{"formula": "MgV2F6", "sg": "C2/m", "xc": "r2SCAN+D3(BJ)", "remark": "not the ground state", "formation enthalpy [eV per atom]": -3.17}
{"formula": "Mg₆In₂N", "sg": "No. 123", "xc": "HSE", "formation enthalpy [eV per atom]": -0.25}
{"formula": "Al₃BP₄", "sg": "No. 25", "xc": "PET-OMAD-S (machine-learned potential)", "formation enthalpy [eV per atom]": -0.40}
{"formula": "Cd₅BeS₄Se₂", "sg": "No. 25", "xc": "SevenNet-0 (machine-learned potential)", "lowest optical-branch frequency at the BZ center (negative for an imaginary mode) [cm⁻¹]": 31.83}
{"formula": "PbCdSn2Sb4", "sg": "I-4", "case": "+1.6% biaxial strain in the (001) plane, other dimensions held", "xc": "rev-vdW-DF2", "N(E) within ~0.2 eV of E_F [states/eV per atom]": 0.402}
{"formula": "AlBN₂", "sg": "No. 156", "case": "at a pressure of 10 GPa", "xc": "r²SCAN", "cell parameter a [angstrom]": 2.820, "c lattice constant [angstrom]": 4.604, "mass per unit volume [g/cm³]": 3.447, "mean NN distance [angstrom]": 1.625, "shortest N nearest-neighbour distance [angstrom]": 1.507, "longest N–neighbour distance in the first coordination sphere [angstrom]": 1.861}
{"formula": "AlB₄N₅", "sg": "No. 82", "xc": "r²SCAN", "electron band mass [m_0]": 0.40}
{"formula": "Zn4SeTe3", "sg": "R3m", "xc": "r²SCAN", "lowest optical-branch frequency at the BZ center (negative for an imaginary mode) [cm⁻¹]": 36.19, "lattice thermal conductivity (κ_xx + κ_yy + κ_zz)/3 at room temperature [W/(m K)]": 9.636, "lattice thermal conductivity κ_⊥ (normal to c) at room temperature [W/(m K)]": 9.807, "Tr(κ_L)/3 at room temperature with zero isotopic mass variance [W/(m K)]": 9.992}
{"formula": "KTaO3", "sg": "Pm-3m", "case": "started as Pm-3m", "xc": "RS-DDH", "calculated direct band gap [eV]": 4.548, "experimental value": "smallest direct gap = 4.35 eV (single crystal, spectroscopic ellipsometry)"}
{"formula": "Ag3Sn", "sg": "P63/mmc", "xc": "GGA-PBEsol", "ρ(300 K) [uOhm cm]": 9.3, "experimental value": "Ag3Sn (Cu3Ti type (oP8), Pmmn): resistivity = 12.5 μΩ cm"}
{"formula": "K₂NaLiTe₂", "sg": "No. 115", "xc": "r²SCAN", "remark": "doubtful", "directionally averaged hole effective mass (harmonic mean) [m_0]": 0.773}
{"formula": "Zr4CN", "sg": "Cmmm", "case": "+1% biaxial strain in the (010) plane", "xc": "HSE", "calculated electronic band gap [eV]": 0.00}